Computed values

At the DFT-PBE level, Y2CoO4 (I4/mmm, no. 139) shows a ΔHf of -2.57 eV atom⁻¹. According to GFN1-xTB (tight binding), WMo3S5Se3 (Pm, no. 6) (+1% [010] uniaxial strain) (remark: doubtful: it relaxed to a cell whose proportions differ from the given one's by over 8%) has a volume of 18.4 Å³/atom. According to DFT (r2SCAN), TaBiSb2O10 (Pm) (remark: doubtful: it includes the strain energy of another functional's geometry) has a ΔHf of -1.60 eV atom⁻¹. At the PET-MAD-S 1.6 (machine-learned potential) level, Al8P2As3Sb3 (P3m1, no. 156) shows a volume of 24.7 Å³/atom. At the DFT (r2SCAN) level, PtSn4 (Ccce, no. 68) shows a ΔHf of -0.22 eV atom⁻¹. At the GLLB-SC level, Ruddlesden-Popper Sr2SnO4 (I4/mmm) (+2% biaxial strain in the (001) plane, other dimensions held) shows an effective mass of electrons of 0.42 m_e. At the DFT (r2SCAN) level, CdMnO2 (C2/m, no. 12) (+1.6% [100] uniaxial strain) shows a net magnetization of 0.00 μB/atom. When unstrained BN (P63/mmc) is measured, the volume is 9.04 Å³/atom (diffraction). According to GFN1-xTB (tight binding), h-BN (P63/mmc) (+3% uniaxial strain along [1-100]) has a volume of 9.4 Å³/atom.